Simulation summary

| formula | symmetry | system | functional | remark | cell volume per atom [Å³/atom] | measured |
|---|---|---|---|---|---|---|
| Ti2Ag5 | I4/mmm, No. 139 | -1.5% uniaxial strain along [100] | EAM (force field) | - | 17 | - |
| Ru3PtAl4 | R-3m, No. 166 | +0.75% biaxial strain in the (0001) plane | DFT-PBEsol | - | 13 | - |
| Pd2CuGa | P4/mmm, No. 123 | - | HISS | - | 14 | - |
| C18H14O2Se2 | P-1, No. 2 | +1.5% biaxial strain in the (010) plane | r2SCAN+D3(BJ) | - | 11 | - |
| In2B2NAs3 | Amm2, No. 38 | at 6 GPa | HSEsol | - | 16 | - |
| NbMoCu3Al3 | Pmm2, No. 25 | -1.2% uniaxial strain along [001] | DFT (r2SCAN) | - | 14 | - |
| Na2IrF6 | P-31m, No. 162 | at 15 GPa | DFT (LDA) | doubtful: it relaxed to a cell whose proportions differ from the given one's by over 8% | 10 | - |
| KNaCu2S2 | Pmma, No. 51 | Cm order with 57% unlike pairs | PET-OMat-S (machine-learned potential) | - | 20 | - |
| Bi2Te3 | R-3m, No. 166 | - | DFT-PBEsol | - | 32 | volume 33.87 Å³/atom (diffraction) |
| antiperovskite Ba3SnO | Pm-3m, No. 221 | +3% biaxial strain in the (001) plane | PET-MAD-S 1.6 (machine-learned potential) | - | 34 | unstrained Ba3SnO (Pm-3m): volume 32.34 Å³/atom (diffraction) |
| C6H12S2 | P-1, No. 2 | at 1 GPa | PET-MAD-S 1.6+D3(BJ) (machine-learned potential) | - | 9 | - |
| BaAl2Hf2O8 | P-3, No. 147 | - | DFT (r2SCAN) | - | 18 | - |
| MoRuIrO6 | P-3m1, No. 164 | at 2 GPa | DFT-PBEsol | - | 9 | - |
| Co6PdGe4 | P3m1 | - | SevenNet-0 (machine-learned potential) | - | 13 | - |
| Ti2Ni2SiGe | P21/m | at 12 GPa | PET-OMat-S (machine-learned potential) | - | 13 | - |
| CdTe | R-3m, No. 166 | - | PET-OMAD-S+D3(BJ) (machine-learned potential) | - | 29 | CdTe (F-43m): volume 34.01 Å³/atom (diffraction) |
| Ag6GeSO8 | I41/amd, No. 141 | -1% biaxial strain in the (001) plane | DFT-PBEsol | - | 13 | unstrained Ag6GeSO8 (I41/amd): volume 14.42 Å³/atom (diffraction) |
| Sn2Pb2HgSe5 | Cm, No. 8 | - | PET-OMat-S (machine-learned potential) | - | 28 | - |
| In5GaSb6 | C222 | +2% biaxial strain in the (010) plane | DFT-PBEsol | - | 34 | - |
| Rb2Au6SnSi | R3m | - | DFT-PBEsol | - | 25 | - |
| SrNi4O8 | R-3m, No. 166 | - | CHGNet 0.3.0 (machine-learned potential) | - | 13 | - |
| FeSiAl | I4mm | - | DFT-PBEsol | - | 12 | - |
| MgZnSe2 | Aem2, No. 39 | - | DFT (r2SCAN) | - | 24 | - |
| WSSe | P3m1, No. 156 | +0.75% biaxial strain in the (0001) plane | r2SCAN+D3(BJ) | - | 19 | - |
| In7AlSb8 | Amm2, No. 38 | -3% uniaxial strain along [010] | r2SCAN0 | - | 33 | - |
| BaSrHgGe | F-43m, No. 216 | - | BEEF-vdW | - | 33 | - |
| C4H7BrClNS2 | Cc, No. 9 | at 2 GPa | HSE06+D3 | - | 12 | - |
| NiAgCu6 | P2/m, No. 10 | - | DFT-PBEsol | - | 12 | - |
| IrRh2Pt12 | I4/m | at 5 GPa | vdW-DF3-opt2 | - | 15 | - |
| TaRh2B4 | Immm, No. 71 | - | r2SCAN-L | - | 10 | - |
| MgVF6 | Fm-3m, No. 225 | - | DFT (r2SCAN) | - | 14 | - |
| Hf4MoGa | P4/mcc, No. 124 | - | DFT (r2SCAN) | - | 20 | - |